| Compound | Space group | Case | observed | Functional | Atomic volume [Å³/atom] |
|---|---|---|---|---|---|
| Pt3Zn2Sb | P-3m1 | - | - | PBEsol | 16.0 |
| ZrSiN2O | Cc | - | - | PET-OMAD-S (machine-learned potential) | 15.3 |
| chalcopyrite MgSiAs2 | I-42d | at 0.5 GPa | - | PET-MAD-S 1.6 (machine-learned potential) | 23.3 |
| GaNbO4 | F-43m | - | GaNbO4 (C2): volume 12.59 Å³/atom (diffraction) | HSE06 | 24.8 |
| Sn4GeSi3 | Pmm2 | - | - | r2SCAN | 27.5 |
| Mo2Ru4RhAl | R-3m | - | - | r2SCAN | 14.2 |
| In3AsS3 | Cm | under uniaxial strain of +3% in the [001] direction | - | r2SCAN | 28.6 |
| Ba2ZrPdO6 | Fm-3m | - | - | HSE06 | 13.5 |
| P2Te | P21/m | - | - | rev-vdW-DF2 | 23.8 |
| YTeF | P4/nmm | - | - | PBEsol | 24.0 |
| VRh2 | Cmcm | - | - | SevenNet-0 (machine-learned potential) | 13.8 |
| CdMn2TiO6 | R3 | - | - | r2SCAN | 10.9 |
| TaHf2W3 | P4/mmm | - | - | OFR2 | 17.5 |
| Sn2Bi2Te2S3 | Cm | - | - | SevenNet-l3i5 (machine-learned potential) | 31.2 |
| PtPdSe4 | C2/m | - | - | HSE06+D3(BJ) | 18.8 |
| ZrTiNi2Ge4 | P4mm | - | - | PBEsol | 15.0 |
| Ge2Si | Fm-3m | - | - | HISS | 19.1 |
| Mg4ScAg | P4/mmm | - | - | SCAN | 21.0 |
| Y6C3SeS2 | C2/m | - | - | rev-vdW-DF2 | 19.1 |
| AlAs | P42/mnm | - | AlAs (F-43m): volume 22.67 Å³/atom (diffraction) | PBEsol | 24.1 |
| Mg2Sn3PbAs4 | Pm | - | - | HSE06 | 24.8 |
| InBiO2 | R-3m | - | - | r2SCAN | 16.8 |
| β-BeO | - | - | volume 6.97 Å³/atom (diffraction) | Tersoff (force field) | 7.9 |
| Li3Te2 | P-3m1 | - | - | HSE06 | 23.1 |